Simulation summary

Compound	Space group	System	Functional	Result	lab value
Se	No. 152	neutral Li in an interstitial position (Li_i), periodic cell with 27 atoms	r²SCAN+D4	computed maximum gap around the Fermi energy 0.509 eV; computed HOMO-LUMO energy gap ΔE_HL 0.000 eV	undoped Se (hexagonal selenium, P3121): band gap = 1.8 eV (quoted experimental value)
Mo3WSe8	No. 187	neutral Se self-interstitial (Se_i), periodic cell with 36 atoms	HSE06@PBE	computed maximum gap around the Fermi energy 0.915 eV; computed HOMO-LUMO energy gap ΔE_HL 0.915 eV	-
Ti2ZrHfO8	No. 119	neutral antisite Zr on the Ti sublattice (Zr_Ti) (site 2 of 2), periodic cell with 36 atoms	PW91	computed maximum gap around the Fermi energy 3.533 eV; computed HOMO-LUMO energy gap ΔE_HL 3.533 eV	-
InAlP2	P3m1	neutral In vacancy, 36-atom cell	B3LYP	computed maximum gap around the Fermi energy 1.329 eV; computed HOMO-LUMO energy gap ΔE_HL 0.522 eV; maximum local spin moment 0.118 μ_B	Al0.5In0.5P (alloy, F-43m): smallest direct gap = 2.61 eV (film, 6e+17 carriers per cm³, p-type cladding layer in laser structure, photoreflectance)
SnHf2GeO8	No. 71	neutral vacant O site (Va_O) (next to 2 Hf and 1 Sn), periodic cell with 36 atoms	HSE03	computed maximum gap around the Fermi energy 2.693 eV; computed HOMO-LUMO energy gap ΔE_HL 2.693 eV	-
cubic diamond (C)	-	substitutional Si (Si_C), sublattice concentration 1/54	HSE06@PBE	computed maximum gap around the Fermi energy 4.967 eV; computed HOMO-LUMO energy gap ΔE_HL 4.967 eV	undoped C (diamond, Fd-3m): band gap = 5.5 eV (300 K)
SnKP	No. 186	-	DFT (PBEsol)	computed maximum gap around the Fermi energy 0.888 eV; computed HOMO-LUMO energy gap ΔE_HL 0.888 eV	-
AlIn2PAs2	No. 8	neutral vacant P site (Va_P), periodic cell with 30 atoms	PBEsol+D3	computed maximum gap around the Fermi energy 0.537 eV; computed HOMO-LUMO energy gap ΔE_HL 0.000 eV	-